Calculated properties

| Compound | Symmetry | Case | experiment | Method | Result |
|---|---|---|---|---|---|
| trirutile ZnTa₂O₆ | - | temperature: 300 | - | Boltzmann equation in the hybrid HSE06 | mean lattice thermal conductivity in HSE06 at 300 K 4.3 W/(m K); lattice thermal conductivity in its worst direction at 300 K by the Boltzmann equation in HSE06 3.77 W/(m K); ratio of the best direction's lattice thermal conductivity to the worst's at 300 K by the Boltzmann equation in HSE06 1.21; mean width of the phonons, as a share of their frequency, at 300 K by the Boltzmann equation in HSE06 4.22 %; share of the lattice thermal conductivity that is tunnelling between modes at 300 K by the Boltzmann equation in HSE06 16.01 % |
| rock-salt SnTe | Fm-3m | - | - | HSE06 with spin-orbit coupling where it matters, over all directions | mean electron mass 0.14 electron masses |
| BeWN2 | P63mc | - | - | r2SCAN+rVV10 with the gap of HSE06, with independent particles | highest principal refractive index at 1550 nm 3.37 |
| Mg₃TeO₆ | R3̄, no. 148 | temperature: 300 | - | Boltzmann equation in r2SCAN | mean lattice thermal conductivity in r2SCAN at 300 K 8.4 W/(m K); lattice thermal conductivity in its worst direction at 300 K by the Boltzmann equation in r2SCAN 8.39 W/(m K); ratio of the best direction's lattice thermal conductivity to the worst's at 300 K by the Boltzmann equation in r2SCAN 1.00; mean width of the phonons, as a share of their frequency, at 300 K by the Boltzmann equation in r2SCAN 1.65 %; share of the lattice thermal conductivity that is tunnelling between modes at 300 K by the Boltzmann equation in r2SCAN 7.22 % |
| GaN | I432 | - | GaN (P63mc): cohesive energy 206 kcal/mol, or 4.47 eV per atom; GaN (wurtzite, P63mc): density 6.0865 g/cm³ (300 K, X-ray density) | r2SCAN meta-GGA | density 4.01 g/cm³; energy above competing phases 375 meV/atom; cohesive energy 4.09 eV/atom |
| Be₂AlVO₆ | Cm, no. 8 | - | - | r2SCAN meta-GGA | volume 8.5 Å³ per atom |
| SiTe₂ | P2₁/c, no. 14 | - | - | r2SCAN meta-GGA | bulk modulus 10 GPa |
| AgGe₂SbTe₄ | R3̄m, no. 166 | temperature: 600, bands: hse06, doping: 21 | - | Boltzmann transport at a constant relaxation time (r2SCAN's bands fitted to HSE06's, with spin-orbit coupling) | Seebeck coefficient with 10²¹ electrons per cm³ at 600 K from the bands alone -82 μV/K; conductivity mass with 10²¹ electrons per cm³ at 600 K 0.26 mₑ; complexity factor with 10²¹ electrons per cm³ at 600 K 13.3; peak power factor with electrons at 600 K for 10 fs 89.2 μW/(cm K²); peak power factor with electrons at 600 K for 10 fs along the best axis 102.7 μW/(cm K²); ratio of the best axis's peak power factor with electrons at 600 K to the worst axis's at that doping 1.2 |
| Mg₇SiN₆ | Ibam, no. 72 | - | - | r2SCAN meta-GGA | shear modulus 90 GPa; Young's modulus 220 GPa |
| Ge₂Te₃ | P3̄1m, no. 162 | - | - | rev-vdW-DF2 | volume 29.5 Å³ per atom |
| Mo₂CH | R3̄m, no. 166 | - | - | r2SCAN meta-GGA | bulk modulus 309 GPa |
| Cs₃NiO₃ | P2₁/c, no. 14 | - | - | r2SCAN+U | density 5.12 g/cm³; energy above competing phases -11 meV/atom |
| AlN | Pnnm | - | AlN (P63mc): volume 10.43 Å³/atom (diffraction) | r2SCAN meta-GGA | volume 10.5 Å³ per atom |
| Sn2SbO6 | P42/mnm | - | - | r2SCAN+rVV10 | density 6.72 g/cm³; energy above competing phases 110 meV/atom; cohesive energy 4.70 eV/atom; states at Fermi level 0.23 per eV per atom |
| KTi₆Bi₂ | P4/mmm, no. 123 | - | - | r2SCAN meta-GGA | energy of formation -0.11 eV per atom |
| LiY₆Al₃Se₁₄ | P3, no. 143 | (202̄1)-oriented surface | - | r2SCAN+rVV10 | surface energy 0.77 J/m² |